First-principles data

Task: estimate the DFT (PBEsol) result for Fe₆SiN₂ (#162) (at 15 GPa).
Answer: volume per atom 9.8 Å^3/atom

Q: What does MACE-MPA-0 (machine-learned potential) give for BaWPO6 (P312)?
A: The volume per atom is 14.4 Å^3/atom.

Task: estimate the r2SCAN+rVV10 result for LaMnSbO6 (P312) (+1% biaxial strain in the (0001) plane).
Answer: volume per atom 13.2 Å^3/atom

Q: What does r2SCAN meta-GGA give for CsSe3 (P-1)?
A: The volume per atom is 36.5 Å^3/atom.

Q: What does DFT (PBEsol) give for SrPd₂GaP (#107)?
A: The volume per atom is 18.4 Å^3/atom.

Task: estimate the r2SCAN meta-GGA result for CuAgSbO3 (Pc).
Answer: volume per atom 13.5 Å^3/atom

Task: estimate the DFT (PBEsol) result for Ti₂CrN₃ (#139).
Answer: volume per atom 9.0 Å^3/atom

Q: What does DFT (PBEsol) give for BeZnSeTe (#25) (-1% biaxial strain in the (010) plane)?
A: The volume per atom is 21.8 Å^3/atom.

Q: What does r2SCAN+D3(BJ) give for Li₂Bi₂ZrO₄Se₂ (#139)?
A: The volume per atom is 15.3 Å^3/atom.

Task: estimate the MEAM (force field) result for Fe₃Co (#71) (+1.5% biaxial strain in the (010) plane).
Answer: volume per atom 11.9 Å^3/atom

Q: What does r2SCAN meta-GGA give for tetragonal PbBi₂Ta₂O₉?
A: The volume per atom is 13.6 Å^3/atom.

Task: estimate the DFT (PBEsol) result for Hf₄NbC₅ (#87).
Answer: volume per atom 11.9 Å^3/atom

Q: What does PET-MAD-S 1.6 (machine-learned potential) give for BiTeSe₃ (#11) (at 6 GPa) (remark: doubtful: it relaxed to a cell whose proportions differ from the given one's by over 8%)?
A: The volume per atom is 25.7 Å^3/atom.

Task: estimate the DFT (PBEsol) result for ordered Al₀.₅Ga₀.₅P₀.₅Sb₀.₅ (#6).
Answer: volume per atom 24.2 Å^3/atom

Task: estimate the DFT (PBEsol) result for TiWAl10 (P312) (+1.5% biaxial strain in the (0001) plane).
Answer: volume per atom 15.9 Å^3/atom

Q: What does DFT-LDA give for Cs₃TeO₃F₃ (#146)?
A: The volume per atom is 20.0 Å^3/atom.

Task: estimate the OFR2 result for ordered Ge₀.₉Si₀.₁ (#82).
Answer: volume per atom 22.3 Å^3/atom

Task: estimate the r2SCAN meta-GGA result for Mg₂As₂O₇ (#2).
Answer: volume per atom 11.9 Å^3/atom
In the lab, Mg2As2O7 (C2/m) shows a volume of 11.77 Å³/atom (diffraction).

Q: What does PET-MAD-S 1.6 (machine-learned potential) give for ordered InAs₀.₂Sb₀.₈ (#160) (+3% biaxial strain in the (0001) plane)?
A: The volume per atom is 35.0 Å^3/atom.

Q: What does LAK give for SnSeO₅ (#15) (at 6 GPa)?
A: The volume per atom is 13.2 Å^3/atom.

Task: estimate the DFT (PBEsol) result for BaMg₂AgSi (#107) (+2% biaxial strain in the (001) plane).
Answer: volume per atom 24.9 Å^3/atom

Task: estimate the r2SCAN meta-GGA result for K₄SnPb₃Br₁₂ (#87).
Answer: volume per atom 38.0 Å^3/atom

Task: estimate the PBEsol+D3(BJ) result for BeCd₄Se₅ (#82).
Answer: volume per atom 24.6 Å^3/atom

Task: estimate the PET-OMat-S (machine-learned potential) result for GaVSe₄ (#2).
Answer: volume per atom 21.4 Å^3/atom

Task: estimate the MACE-MPA-0+D3(BJ) (machine-learned potential) result for CO₂ (#136) (started as P41212) (remark: doubtful: it relaxed to a cell whose proportions differ from the given one's by over 8%).
Answer: volume per atom 17.1 Å^3/atom
Measurements on CO2 (Pa-3) find a volume of 14.82 Å³/atom (150 K, diffraction).

Task: estimate the DFT (PBEsol) result for Fe7Pt2Ni5 (P4/mmm).
Answer: volume per atom 11.7 Å^3/atom

Task: estimate the r2SCAN meta-GGA result for Pt₂AgCu₃Al₂ (#160).
Answer: volume per atom 13.7 Å^3/atom

Task: estimate the BEEF-vdW result for WMoTe4 (Amm2).
Answer: volume per atom 27.8 Å^3/atom

Task: estimate the N12 result for CuAl (#63).
Answer: volume per atom 13.5 Å^3/atom
In experiments on CuAl (C2/m), the volume is 14.03 Å³/atom (diffraction).

Q: What does MACE-MPA-0 (machine-learned potential) give for TlFeSe₂ (#12) (remark: not the ground state)?
A: The volume per atom is 25.5 Å^3/atom.
Measurements on TlFeSe2 (C2/m) find a volume of 25.75 Å³/atom (diffraction).

Q: What does PET-MAD-S 1.6 (machine-learned potential) give for Hg₃BiI₃ (#6)?
A: The volume per atom is 39.8 Å^3/atom.

Task: estimate the r2SCAN meta-GGA result for Ba2Lu2O5 (P4/mmm) (at 20 GPa).
Answer: volume per atom 14.9 Å^3/atom